Crystal & Space group & Case & measured & Theory & Remark & Result \\
\hline
AgInRuH6 & P312 & - & - & r²SCAN & - & lowest ω_opt(Γ) (< 0 if imaginary) 67.02 cm^-1 \\
BeO & I4/m & +1.5% biaxial strain in the (001) plane & unstrained BeO (α, P63mc): density = 3.01 g/cm³ & r²SCAN & - & unit-cell edge length a 6.896 Å; unit-cell parameter c 2.748 Å; calculated density 2.543 g/cc; average nearest-neighbor distance 1.598 Å; min. O–1NN distance 1.598 Å; longest O–neighbour distance in the first coordination sphere 1.700 Å \\
LuLi2GaS4 & I-4 & - & - & r²SCAN+D4 & - & mean atomic volume 22.0 Å3/atom \\
WTa2Mo6 & P-31m & - & - & HSE & - & density of electronic states g(E) within roughly 0.2 eV on either side of the Fermi level 0.362 states/eV per atom \\
BaPb3Se4 & Cmmm & - & - & BEEF-vdW & - & mean atomic volume 32.6 Å3/atom \\
BaCd2O3 & P-3m1 & - & - & GGA-PBEsol & - & electron effective mass 0.23 m₀ \\
LaCu2Sn3 & P6/mmm & - & - & SG4 & doubtful & density of electronic states g(E) within roughly 0.2 eV on either side of the Fermi level 0.441 states/eV per atom \\
Cu2SiS3 & Cmc21 & -3% biaxial strain in the (001) plane & unstrained Cu2SiS3 (Cc): band gap = 2.56 eV (powder) & GGA-PBEsol & - & calculated lowest direct band-gap energy E_dir 1.202 eV \\
Au2In & Fd-3m & - & - & WC & without LO-TO splitting & highest-frequency Γ mode without LO–TO splitting 231 cm^-1 \\
ScAlN2 & Pmc21 & +0.75% uniaxial strain along [010] & - & GGA-PBEsol & without LO-TO splitting & highest-frequency Γ mode without LO–TO splitting 744 cm^-1 \\
MgZr3N & Pmmm & -2.4% uniaxial strain along [100] & - & GGA-PBEsol & - & lowest ω_opt(Γ) (< 0 if imaginary) 124.8 cm^-1 \\
Ge2S3Se & Pm & -2% biaxial strain in the (100) plane & - & r²SCAN+rVV10 & - & energy difference ΔE with respect to the unstrained lattice 10.75 meV/atom; mean in-plane normal stress in the tension-positive convention -4.333 GPa \\
CaYSe2 & P4/mmm & - & - & GGA-PBEsol & - & E_form -1.94 eV per atom \\
ScZn2In & P4/mmm & - & - & GGA-PBEsol & - & bulk modulus K 81 GPa \\
CaSn2Pb2S5 & Imm2 & - & - & r²SCAN+rVV10 & doubtful: the cell and its end members may not have kept one structure & energy relative to the composition-weighted average of CaPb4S5 and CaSn4S5 in their Immm forms 2.214 meV/atom \\
Ge & Cmcm & - & Ge (Fd-3m): volume = 22.64 Å³/atom (298 K, diffraction) & Tersoff (force field) & - & mean atomic volume 25.0 Å3/atom \\
BaTiP2O8 & P-3m1 & - & - & BEEF-vdW & doubtful & reciprocal of the direction-averaged inverse hole effective mass 3.176 m₀ \\
Mn2NiPt9 & P-3m1 & - & - & PET-OMat-S (machine-learned potential) & without LO-TO splitting & highest-frequency Γ mode without LO–TO splitting 202 cm^-1 \\
In6GaP7 & R3m & - & - & PET-MAD-S 1.6 (machine-learned potential) & - & lowest ω_opt(Γ) (< 0 if imaginary) 30.60 cm^-1; mean phonon thermal conductivity κph at a temperature of 300 K 37.94 W m-1 K-1; lattice thermal conductivity perpendicular to the c axis at 300 K 39.16 W m-1 K-1; c-axis κ_lat at 300 K 35.48 W m-1 K-1; orientation-averaged phonon thermal conductivity at 300 K for isotopically pure material 38.26 W m-1 K-1 \\
Ca2PdAl3 & R-3m & - & - & TM & - & calculated electronic band gap 0.00 eV \\
Mg5SSe4 & Immm & - & - & PBEsol+D3(BJ) & doubtful & electron effective mass 0.29 m₀ \\
Ag4CuAu3As4 & I-42m & - & - & r²SCAN & - & E_form 0.14 eV per atom \\
La2S2Se & Immm & - & - & GGA-PBEsol & - & ω_max(Γ) of the simulation cell 287.8 cm^-1 \\
NbS2H & R3m & - & - & PET-MAD-S 1.6+D3(BJ) (machine-learned potential) & without LO-TO splitting & highest-frequency Γ mode without LO–TO splitting 1506 cm^-1 \\
MgCdZn4O6 & P3m1 & - & - & r²SCAN & - & E_form -1.74 eV per atom \\
PbSnSSe & R3m & +1.6% uniaxial strain along [1-100] & - & DFT-LDA & - & energy difference ΔE with respect to the unstrained lattice 1.249 meV/atom; uniaxial stress (tension positive) 1.015 GPa \\
Rb2NaInI4 & P2/m & +1.5% biaxial strain in the (100) plane, other dimensions held & - & r²SCAN & - & lowest ω_opt(Γ) (< 0 if imaginary) 23.30 cm^-1; mean electronic dielectric constant ε∞ 3.332; long-wavelength refractive index n∞ averaged over polarisation directions 1.825 \\
FrKCl2 & R-3m & - & - & r²SCAN & without LO-TO splitting & highest-frequency Γ mode without LO–TO splitting 145 cm^-1 \\
Sc2Co3Pt & R-3m & - & - & GGA-PBEsol & - & density of electronic states g(E) within roughly 0.2 eV on either side of the Fermi level 0.868 states/eV per atom; spin polarization near EF -34.17 %; shear modulus (VRH average) 72.49 GPa; Young's modulus (Voigt–Reuss–Hill average) 190.0 GPa; elastic stiffness c11 273.1 GPa; elastic stiffness c12 139.9 GPa \\
CuZnScSe3 & Cm & - & - & HSE & - & E_form -1.06 eV per atom \\
Ag2CaPbBr6 & R3 & - & - & GGA-PBEsol & doubtful & reciprocal of the direction-averaged inverse hole effective mass 0.923 m₀ \\
LaCuAlSi2 & I4mm & - & - & r²SCAN+D3(BJ)-ATM & - & mean atomic volume 18.2 Å3/atom \\